DFT results

As6Nb5 (P6_3/mcm, no. 193)
functional: PET-OMat-S (machine-learned potential)
Voigt–Reuss–Hill shear modulus: 42.63 GPa
VRH Young's modulus: 109.7 GPa
elastic stiffness coefficient c11: 142.1 GPa
elastic stiffness coefficient c12: 65.59 GPa
elastic stiffness coefficient c13: 63.90 GPa
elastic stiffness coefficient c33: 108.1 GPa

GeSi7Ti4 (C2, no. 5), under uniaxial strain of -3.6% in the [010] direction, other dimensions fixed
functional: PET-MAD-S 1.6 (machine-learned potential)
strain energy: 16.33 meV/atom
longitudinal stress in uniaxial tension (+) or compression (−): -10.94 GPa

Sc2AlGaN4 (Pmmm)
functional: PBEsol
remark: without LO-TO splitting
highest optical phonon frequency at Γ: 699 cm^-1

FeO6RuSb2 (R3, no. 146)
functional: PBE
crystallographic density Dx: 6.333 g/cc
mean nearest-neighbour (NN) spacing: 2.027 Å
a: 5.639 Å
lattice constant c: 14.18 Å
average distance from the Sb site to its 6 nearest neighbors: 2.356 Å

Mo4SSeTe6 (Pm), +1.5% uniaxial strain along [010]
functional: r²SCAN
CBM effective mass: 0.61 m0

Ba4La2Fe6O13 (Fmmm)
functional: PBE+U
formation energy per atom: -2.44 eV per atom

PbBr2, sheet
functional: r²SCAN+rVV10
E_vac − E_VBM: 7.28 eV

Cd2SSe (Amm2)
functional: rev-vdW-DF2
formation energy per atom: -0.43 eV per atom

Al2SSe, two-dimensional crystal
functional: CHGNet 0.3.0 (machine-learned potential)
remark: without LO-TO splitting
highest optical phonon frequency at Γ: 495 cm^-1

GePdPt3Si3 (Pm, no. 6)
functional: PBEsol
volume: 15.2 Å³/atom

ScInN2 (P4/nmm)
functional: PBEsol
computed E_gap: 0.48 eV

cubic perovskite lead metastannate
functional: MS2
formation energy per atom: -1.42 eV per atom

MnFePtNi (Pmmm), +6.75% shear strain between [100] and [010]
functional: LDA
near-Fermi-level density of states (DOS, window half-width ≈ 0.4 eV): 1.143 states/eV per atom
max. atomic spin moment ms: 2.663 Bohr magnetons
strain energy: 28.76 meV/atom
shear stress τ: 11.66 GPa

AlCNZr (P4/mmm, no. 123), +0.75% equibiaxial strain in (001)
functional: PET-OMAD-S (machine-learned potential)
strain energy: 2.090 meV/atom
mean in-plane normal stress in the tension-positive convention: 3.933 GPa

CaMn4O12Sr3 (C2, no. 5)
functional: PBE+U
a: 9.419 Å
cell length b: 5.497 Å
lattice constant c: 9.406 Å
conventional unit cell angle β: 109.4 degrees

Al9ErNi3 (R32, no. 155)
functional: PBE
volume: 16.1 Å³/atom
experimental value: volume = 16.05 Å³/atom (diffraction)

matlockite ClFPb (P4/nmm, no. 129)
functional: LDA
incompressibility: 68 GPa

β-trisilicon tetranitride, at 5 GPa
functional: PBEsol
computed E_gap: 4.24 eV
experimental value: Si3N4 (amorphous) at ambient pressure: band gap = 5.0 eV (298 K)

SrAg4SnO4 (C2)
functional: PBE
formation energy per atom: -0.89 eV per atom

zinc-blende indium monophosphide (F-43m, no. 216), uniaxially strained by -3% along [110]
functional: GFN1-xTB (tight binding)
remark: without LO-TO splitting
highest optical phonon frequency at Γ: 341 cm^-1
experimental value: unstrained InP (zinc blende (B3), F-43m): highest zone-centre phonon = 306.9 cm⁻¹ (confocal micro-Raman)

GeSi (Pmma, no. 51), (010) biaxial strain, ε∥ = +3%, ε⊥ = 0
functional: MACE-MPA-0 (machine-learned potential)
wavenumber of the lowest-lying optical phonon at the Brillouin zone centre (negative if imaginary): 108.2 cm^-1

BiIInSc (P-6m2, no. 187)
functional: PBE
remark: doubtful: it includes the strain energy of another functional's geometry
formation energy per atom: -0.47 eV per atom

Al4C6Ta3 (R-3m, no. 166)
functional: PET-OMat-S (machine-learned potential)
volume: 11.4 Å³/atom

BaBiFeO6Pb (F-43m, no. 216), ferromagnetic (001) planes stacked antiferromagnetically
functional: r²SCAN
magnetic moment per atom: 0.00 Bohr magnetons per atom

CdS2Zn (P3m1, no. 156), constrained to the CdZnSe2 lattice
functional: LDA
elastic stiffness coefficient c33: 88.14 GPa
elastic stiffness coefficient c44: 22.45 GPa
isotropic Poisson ratio (VRH): 0.229
aggregate compressional wave velocity VP: 4.130 km s⁻¹
shear sound speed (polycrystalline): 2.449 km s⁻¹
θD from the mean sound velocity: 277.8 K

AlSb2Sc (P3m1, no. 156)
functional: LDA
remark: without LO-TO splitting
highest optical phonon frequency at Γ: 295 cm^-1

HfS4Sn (Pc, no. 7)
functional: PET-OMat-S (machine-learned potential)
wavenumber of the lowest-lying optical phonon at the Brillouin zone centre (negative if imaginary): 58.37 cm^-1

KNbSe2 (P6_3/mmc, no. 194), -1% equibiaxial strain in (0001)
functional: PET-OMAD-S (machine-learned potential)
volume: 21.8 Å³/atom
experimental value: unstrained KNbSe2 (P63/mmc): volume = 22.34 Å³/atom (diffraction)

AsBaCa2P (P4mm, no. 99)
functional: HSE06
computed E_gap: 2.31 eV

BrMn2P (Cm, no. 8), uniaxially strained by +2% along [100]
functional: PBE
volume: 20.1 Å³/atom

Mo3W (Pmma, no. 51), uniaxially strained by +1.2% along [001]
functional: PBEsol
a: 3.129 Å
cell length b: 4.411 Å
lattice constant c: 8.978 Å
crystallographic density Dx: 12.64 g/cc
mean nearest-neighbour (NN) spacing: 2.704 Å
distance from tungsten to the closest atom in its first coordination shell: 2.704 Å

HfZrO4 (P21/c)
functional: PBE
volume: 12.9 Å³/atom